Q: What does MACE-MPA-0+D3(BJ) (machine-learned potential) give for RbK5Cl6 (C2/m)?
A: The formation enthalpy is -2.2 eV per atom.

Q: What does PBE give for an isolated sheet of germanium diselenide?
A: The average in-plane Young's modulus Y2D is 48.31 N/m.

Task: estimate the r²SCAN result for Hf3TiAl2C2 (P3m1) ((10-10) in-plane biaxial strain of -1.5%) (remark: doubtful).
Answer: strain-induced change in total energy 7.808 meV per atom

Q: What does SevenNet-l3i5 (machine-learned potential) give for NiFe (C2/m) (+1.5% (001) biaxial strain, out-of-plane dimension fixed)?
A: The strain-induced change in total energy is 6.423 meV per atom and the ⟨σ∥⟩ (tension positive) is 5.991 GPa.

Q: What does LDA give for Heusler TiCo2Mn (Fm-3m)?
A: The net spin moment is 1.2 μB per atom.

Task: estimate the PET-OMat-S (machine-learned potential) result for ordered Sc0.75Al0.25N (P4/mmm).
Answer: wavenumber of the lowest-lying optical phonon at the Brillouin zone centre (negative if imaginary) -82.93 1/cm

Q: What does PET-MAD-S 1.6 (machine-learned potential) give for gallium oxide (Cc)?
A: The volume is 13 A^3/atom.
As measured, Ga2O3 (C2/m) has a volume of 10.44 Å³/atom (273 K, diffraction).

Q: What does PBE give for W2Ru3 (I4/mmm)?
A: The volume is 15 A^3/atom.

Task: estimate the PBEsol result for PbSn4Te5 (I4/mmm) (+3% [100] uniaxial strain, lateral dimensions fixed).
Answer: strain-induced change in total energy 7.109 meV per atom and stress along the uniaxial loading direction (positive for tension) 2.352 GPa

Task: estimate the PET-OMAD-S (machine-learned potential) result for ordered Sn0.25Ge0.375Si0.375 (Pm) ((001) in-plane biaxial strain of -1.2%).
Answer: strain-induced change in total energy 2.763 meV per atom and ⟨σ∥⟩ (tension positive) -1.537 GPa

Q: What does PBE give for an isolated sheet of WSeTe (+2.4% in-plane biaxial strain)?
A: The EA is 3.8 eV.

Task: estimate the PBEsol result for hafnium nitride (P63/mmc).
Answer: N(E) within ~0.2 eV of EF 0.265 states/eV per atom

Q: What does PBE give for Cd8SSe4Te3 (P3m1) ((0001) in-plane biaxial strain of -0.5%)?
A: The strain-induced change in total energy is 0.495 meV per atom and the ⟨σ∥⟩ (tension positive) is -0.359 GPa.

Q: What does PBE give for a sheet of GeBi2Te4 (on the lattice of MnBi2Te4)?
A: The valence band maximum below the vacuum level is 5.1 eV.

Task: estimate the MACE-MPA-0 (machine-learned potential) result for Co2HfGa2 (I4/mmm).
Answer: formation enthalpy -0.3 eV per atom

Q: What does PBEsol give for InScO3 (R-3)?
A: The static dielectric constant ε0 is 16.

Q: What does PET-MAD-S 1.6 (machine-learned potential) give for Ti2VC2Si (P63mc)?
A: The wavenumber of the lowest-lying optical phonon at the Brillouin zone centre (negative if imaginary) is 95.99 1/cm.

Task: estimate the CHGNet 0.3.0 (machine-learned potential) result for Pb2SrIrO6 (Fm-3m) (at a pressure of 9 GPa).
Answer: volume 15 A^3/atom

Q: What does LDA give for ordered Ge0.5Si0.5N (R3m) ((0001) in-plane biaxial strain of +1%)?
A: The strain-induced change in total energy is 3.529 meV per atom and the ⟨σ∥⟩ (tension positive) is 4.283 GPa.

Task: estimate the PBE result for WC-type NbN (P-6m2) (+2.4% biaxial strain in the (10-10) plane).
Answer: N(E) within ~0.2 eV of EF 0.090 states/eV per atom

Task: estimate the rev-vdW-DF2 result for CrSBr (Pmmn) (+1.6% uniaxial strain along [001]).
Answer: net spin moment 1.0 μB per atom
Experiment gives unstrained CrSBr (orthorhombic layered van der Waals, Pmmn) a saturation moment per atom of 0.9167 μB (single crystal, in a saturating field, magnetization).

Task: estimate the PET-OMat-S (machine-learned potential) result for ZnTiCO (R3m) ((10-10) in-plane biaxial strain of +0.5%).
Answer: volume 13 A^3/atom

Task: estimate the GW (G0W0 from LDA) result for HfPtS4 (P2/m) ((100) in-plane biaxial strain of -1.2%) (remark: doubtful: the step to a band edge, which was taken from another method's bands, may not hold here).
Answer: calculated minimum direct band gap 1.567 eV

Q: What does HSE06@PBE give for silver nitrate (R-3c)?
A: The calculated bandgap energy is 3.2 eV.